Simulation summary

- lanthanum scandate (#164): GW (G₀W₀@PBE) theoretical smallest direct gap 4.903 eV; vs experimental value: LaScO3 (Pnma): band gap = 6.0 eV (onset of optical conductivity)
- Hg2ZnTe3 (C2): PW91 theoretical band gap 0.63 eV
- AuP2SbSe6 (#5): r2SCAN+D3(BJ) density 5.562 g/cm³, mean distance to the nearest neighbour 2.284 Å, lattice constant a 6.490 Å, lattice constant b 11.63 Å, lattice constant c 7.073 Å, β of the conventional cell 107.1 °
- WMoO4 (P-6m2): DFT (LDA) hole mass (harmonic mean over directions) 0.464 m_e
- CoPd (#187), -1.5% axial strain in the [0001] direction: DFT-PBE net moment 1.14 μB/atom; vs experimental value: unstrained CoPd (phase not stated): saturation moment per atom = 1.16 μB
- CoFe3NiPt (#99): DFT (LDA) lattice constant a 2.941 Å, lattice constant c 7.954 Å, density 11.60 g/cm³, mean distance to the nearest neighbour 2.425 Å
- ordered Sn0.75Ge0.25Te2 (#10): PBE+D3 energy of formation -0.11 eV/atom
- 1T-zirconium diselenide: GFN1-xTB (tight binding) (remark: doubtful: it relaxed to a cell whose proportions differ from the given one's by over 8%) shear modulus (Hill average) 15.94 GPa, Young's modulus (Hill average) 42.35 GPa, energy relative to the P21/c structure 66.68 meV/atom, Poisson's ratio (Hill average) 0.328
- AsCdClSi (#156), in the unit cell of CdSiSbCl: LAK theoretical band gap 0.00 eV
- lanthanum monoxide (#225): DFT-PBEsol Poisson's ratio (Hill average) 0.286, longitudinal speed of sound in a polycrystal 5.491 km/s, transverse speed of sound in a polycrystal 3.006 km/s, elastic Debye temperature 392.0 K; vs experimental value: Debye temperature = 305 K (polycrystal, calorimetric, normal-state heat capacity)
- MnSi (F-43m): DFT (LDA) density of states within about 0.2 eV of the Fermi level 0.750 states/eV per atom, mean Fermi velocity 3.789 10⁵ m/s, spin polarisation near the Fermi level -33.88 %, largest spin moment on one atom 2.294 μB; vs experimental value: MnSi (cubic B20, P213): ordered moment = 0.4 μB (for Mn, 0 K)
- AlAsGa2N2 (#156), +3.6% strain along the [11-20] axis, no transverse cell relaxation: DFT-PBE density of states within about 0.2 eV of the Fermi level 0.119 states/eV per atom, energy relative to the unstrained cell 9.182 meV/atom, uniaxial stress, positive in tension 5.785 GPa
- BTO (#38), +1.5% equibiaxial strain in (010): GLLB-SC theoretical smallest direct gap 4.359 eV; vs experimental value: unstrained BaTiO3 (tetragonal, P4mm): smallest direct gap = 3.13 eV (single crystal, 298 K, from k^2 extrapolation, optical absorption edge)
- niobium monocarbide (#194): PW91 density of states within about 0.2 eV of the Fermi level 0.481 states/eV per atom, mean Fermi velocity 4.246 10⁵ m/s
- ordered PbHf0.5Ti0.5O3 (#225), -1.5% equibiaxial strain in (001): DFT-PBEsol energy relative to the unstrained cell 7.315 meV/atom, mean in-plane stress, positive in tension -5.953 GPa
- B1 silver chloride, +2% equibiaxial strain in (001), other strain components zero: HSE06@PBE theoretical band gap 2.27 eV; vs experimental value: unstrained AgCl (Fm-3m): band gap = 3.3 eV (approximate)
- Co3Pd (#44), FM spin arrangement: DFT-PBE lattice constant a 2.609 Å, lattice constant b 8.348 Å, lattice constant c 4.476 Å, density 9.649 g/cm³, mean distance to the nearest neighbour 2.527 Å
- ordered Hg0.5Zn0.5Se (#160): DFT-HSE06 theoretical smallest direct gap 0.806 eV
- ordered InP0.25As0.5Sb0.25 (#8): GFN1-xTB (tight binding) volume 28.4 Å³/atom
- CGa2S (#160), +2% axial strain in the [0001] direction: DFT-PBE lattice constant a 3.505 Å, lattice constant c 19.02 Å, density 4.519 g/cm³, mean distance to the nearest neighbour 2.090 Å, shortest distance from Ga to its first shell of neighbours 1.978 Å, longest distance from Ga to its first shell of neighbours 2.052 Å
- CaMn2Sb2 (#164), -2.4% equibiaxial strain in (0001), other strain components zero: DFT-PBEsol largest spin moment on one atom 3.523 μB, energy relative to the unstrained cell 9.999 meV/atom, mean in-plane stress, positive in tension -2.659 GPa; vs experimental value: CaMn2Sb2 (P-3m1): ordered moment = 3.38 μB (for Mn, by neutron diffraction, on a powder, where another study found 2.8 μB)
- S2Se2TaW (#156): PET-MAD-S 1.6 (machine-learned potential) (remark: doubtful: it includes the strain energy of another functional's geometry) energy of formation -0.90 eV/atom
- BAs (F-43m), on the lattice of BP: DFT-PBE hole mass (harmonic mean over directions) 0.233 m_e
- ordered HgSe0.5Te0.5 (#160), -1% axial strain in the [0001] direction: DFT-PBE volume 33.6 Å³/atom
- MoNTa (#129), -1.6% axial strain in the [100] direction: DFT-PBE lattice constant c 7.873 Å, density 12.96 g/cm³, mean distance to the nearest neighbour 2.195 Å, shortest distance from N to its first shell of neighbours 2.193 Å, longest distance from N to its first shell of neighbours 2.279 Å, mean transverse strain 0.446 %; vs experimental value: unstrained MoNTa (Z phase, filled θ-CuTi type, P4/nmm): a = 3.081, c = 7.8 Å
- tungsten disulfide (#205): rev-vdW-DF2 energy of formation -0.31 eV/atom; vs experimental value: WS2 (P63/mmc): formation enthalpy = -62 kcal/mol (298 K)
- Co12Hf2P7 (#174): SevenNet-0 (machine-learned potential) energy of formation -0.81 eV/atom
- Pd2Si2Y (#139), in the unit cell of YNi2Si2: PET-MAD-S 1.6 (machine-learned potential) shear modulus (Hill average) 84.57 GPa, Young's modulus (Hill average) 225.8 GPa, elastic constant C11 309.7 GPa, elastic constant C12 141.5 GPa, elastic constant C13 209.8 GPa, elastic constant C33 353.8 GPa
- HfSSe3Sn (#156), under 1.5 GPa: PET-OMat-S+D3(BJ) (machine-learned potential) lowest optical phonon at the zone centre (negative if imaginary) 30.94 cm⁻¹
- TaMoN2 (P-6m2), at 2 GPa: r2SCAN+rVV10 density of states within about 0.2 eV of the Fermi level 0.387 states/eV per atom
- platinum disulfide (#164), -1.6% equibiaxial strain in (0001): r2SCAN+D3(BJ)-ATM (remark: doubtful: it relaxed to a cell whose proportions differ from the given one's by over 8%) volume 19.0 Å³/atom; vs experimental value: unstrained PtS2 (P-3m1): volume = 18.26 Å³/atom (diffraction)
- Ga2Hf3W3 (#155), +1.5% equibiaxial strain in (0001): PET-OMat-S (machine-learned potential) volume 17.9 Å³/atom